Computed values

cubic HfSnO4 (space group F-43m)
functional: DFT (PBE)
calculated band gap: 3.7 eV

Bi3AsSe6, sheet
functional: PW91+SOC
calculated band gap: 0.4 eV

tetragonal ScSbO4 (space group I41/amd)
functional: HSE06 hybrid DFT
calculated band gap: 3.8 eV

rhombohedral TiBiFe2O6 (space group R3)
functional: WC
calculated band gap: 0.0 eV

tetragonal ordered PbZr0.5Ti0.5O3 (space group I4mm), ε_biax = +1% in the (100) plane
functional: DFT (PBEsol)
calculated band gap: 2.2 eV

kesterite-type Cu2ZnGeSe4
functional: DFT (PBE)
remark: doubtful: so small a gap may close between the k-points
calculated band gap: 0.1 eV
experimental value: band gap 1.38 eV (powder, diffuse reflectance)

cubic SrTiO3
functional: HSE03
calculated band gap: 2.9 eV
experimental value: band gap 3.2 eV (bulk)

rhombohedral Al8C4S3O (space group R3m), ε_biax = +1% in the (0001) plane
functional: PW91
calculated band gap: 0.4 eV

trigonal ordered Cd0.5Hg0.5S (space group P3m1), ε_biax = -1.2% in the (10-10) plane
functional: DFT (PBEsol)
remark: doubtful: the gap is so narrow that the bands may be crossed or inverted
calculated band gap: 0.1 eV

trigonal MgGeN2 (space group P3m1), under uniaxial strain of +1.5% in the [0001] direction
functional: TPSS
calculated band gap: 0.2 eV
experimental value: MgGeN2 (Pna21): band gap 4.28 eV (film, optical transmittance)

NbTe2, free-standing 2D crystal
functional: PW91
calculated band gap: 0.0 eV

trigonal ordered Mg0.25Zn0.75S0.5Se0.5 (space group P3m1)
functional: GLLB-SC
calculated band gap: 3.1 eV

orthorhombic Ga2B4N3P3 (space group Amm2)
functional: r2SCAN+D3(BJ)
calculated band gap: 0.9 eV

WS2, sheet, +3.2% uniaxial strain in its plane, at right angles to a shortest lattice vector, other dimensions held
functional: DFT (PBE)
calculated band gap: 1.5 eV

orthorhombic KScHf2O6 (space group Amm2)
functional: DFT (PBE)
calculated band gap: 3.4 eV

orthorhombic tridymite (SiO2) (space group C2221), under uniaxial strain of -3% in the [010] direction
functional: DFT-LDA
calculated band gap: 5.6 eV
experimental value: unstrained SiO2 (phase not stated): band gap 9.0 eV (indirect)

orthorhombic ZrNi3Si8 (space group C222)
functional: DFT (PBE)
calculated band gap: 0.0 eV

orthorhombic CdHgPBr (space group Pmm2), P = 8 GPa
functional: B3LYP
calculated band gap: 2.5 eV

monoclinic InYAl4N6 (space group Cm)
functional: HSE06@PBE
calculated band gap: 3.3 eV

monoclinic ordered In0.125Ga0.375Al0.5N (space group Cm), under uniaxial strain of +1.5% in the [001] direction
functional: r2SCAN meta-GGA
calculated band gap: 2.5 eV

tetragonal W2TeO9 (space group P4/mmm)
functional: LAK
calculated band gap: 0.8 eV

rhombohedral ordered GaP0.2As0.8 (space group R3m)
functional: DFT (PBE)
calculated band gap: 0.3 eV
experimental value: GaP0.2As0.8 (alloy, F-43m): band gap 1.65 eV (300 K, direct, electroreflectance)

rhombohedral GeSb2SeTe3 (space group R3m), ε_biax = -0.8% in the (0001) plane
functional: rev-vdW-DF2
calculated band gap: 0.0 eV

α-Si3N4 (space group P31c)
functional: r2SCAN meta-GGA
calculated band gap: 5.3 eV
experimental value: optical gap 5.6 eV (powder, diffuse reflectance edge)